crystal & symmetry & system & theory & remark & result & experiment \\
\hline
rhombohedral Mg2HgZnTe4 (11-20) & R3m & 9.1 Å thick film & PBE & - & surface energy 0.21 J/m² & - \\
hexagonal WS2 (tungsten(IV) sulfide) & P63/mmc & two-dimensional structure, 1 monolayer & optB88-vdW & - & electron affinity 4.00 eV & WS2 (R3m): electron affinity 3.62 eV (film, 1 layer, inverse photoemission with UPS) \\
chalcopyrite-type LiPN2 & - & - & r2SCAN & doubtful: it includes the strain energy of another functional's geometry & formation energy -1.02 eV per atom & - \\
monoclinic WMoTeSSe2 & Pm & - & GW (G0W0 from PBE) & - & computed band gap 1.10 eV & - \\
tetragonal Co3O4 (tricobalt tetraoxide) & I41/amd & neutral cobalt vacancy (V_Co) (6-fold site), cell size N_atoms = 28 & PBE & doubtful: the moment doesn't fit the electron count, so bands are partly filled on this k-mesh & net spin moment of the cell 12.62 μB; largest spin moment on one atom 2.379 μB & - \\
HfTiSe4 & - & two-dimensional structure & r2SCAN & - & electron affinity 5.40 eV & - \\
trigonal ScInGa2Se6 & P-3m1 & neutral interstitial indium (In_i), cell size N_atoms = 40 & PBE & - & density of states within about 0.4 eV of the Fermi level 0.185 states/eV per atom & - \\
triclinic InSbTe3 & P-1 & neutral antimony-on-indium antisite (Sb_In), vs. pure elements, 30 atoms/cell & PBE+D3(BJ) & doubtful: it includes the strain energy of another functional's geometry & formation energy 0.53 eV & - \\